Simulation summary

compound, symmetry, method, formation energy [eV per atom], measured
ZrTaSe4, P2/m, r²SCAN+rVV10, -1.2, -
In5P3S3, Pmm2, r²SCAN+rVV10, -0.5, -
BiTe, P-3m1, r²SCAN+rVV10, -0.2, "formation enthalpy = -34 kJ/mol (298 K, EMF of concentration cells)"
NaSbTeO6, P-31c, DFT-r2SCAN, -1.5, -